1. NbSi5Mo2Ru4 [I4/mmm, No. 139]: r2SCAN+SOC volume 13 Å3/atom
2. lanthanum oxyiodide [P4/nmm, No. 129]: PET-OMat-S+D3(BJ) (machine-learned potential) volume 26 Å3/atom [observed: volume = 26.12 Å³/atom (diffraction)]
3. Zr2Pd4HgAu [Cmmm, No. 65]: r²SCAN volume 17 Å3/atom
4. KNa2ZnH5 [Immm, No. 71], under biaxial strain of -1% in the (001) plane: WC volume 13 Å3/atom
5. VNb2CN2 [Amm2, No. 38]: r²SCAN volume 10 Å3/atom
6. PbGeSTe [Cm]: r²SCAN volume 28 Å3/atom
7. ordered MgP0.5As1.5 [Cmc2_1, No. 36]: HSE06 volume 24 Å3/atom
8. Co4Si [I4/m, No. 87]: PBEsol volume 10 Å3/atom